- (11-20) ordered ZnSe0.5Te0.5 surface [P3m1, trigonal], 8.4 Å film: r2SCAN meta-GGA E_vac − E_VBM 5.78 eV
- clinocervantite (O2Sb), (001) surface, 11.8 Å film: DFT (PBEsol) surface energy per unit area 1.23 J/m²
- L12 LaSn3 [Pm-3m, cubic]: DFT-LDA density of electronic states g(E) within roughly 0.4 eV on either side of the Fermi level 0.562 states/eV per atom
- InN5Sc3Y [Cm, monoclinic]: DFT (PBEsol) crystallographic density Dx 5.601 g/cm3, avg. NN distance rNN 2.228 Å, length of lattice vector a 10.69 Å, b-axis length 3.254 Å, c-axis lattice parameter 7.963 Å, β (conventional cell) 119.0 °
- CoNi3Si8 [Cmmm], neutral Ni vacancy (site 2 of 2), 24-atom cell, from the pure elements: DFT (PBEsol) defect formation energy 2.76 eV
- VW3 [Cmmm, orthorhombic]: r2SCAN meta-GGA volume per atom 15.3 Å³/atom
- (100) ordered Ga0.8Al0.2As surface [I-4, tetragonal], 9.0 Å film: PET-OMat-S (machine-learned potential) surface energy per unit area 0.84 J/m²
- ordered In0.5Al0.5P [P3m1, trigonal]: HSE03 calculated bandgap energy 2.01 eV [measured: In0.5Al0.5P (zincblende random alloy, F-43m): smallest direct gap = 2.6 eV (film, low-temperature optical absorption)]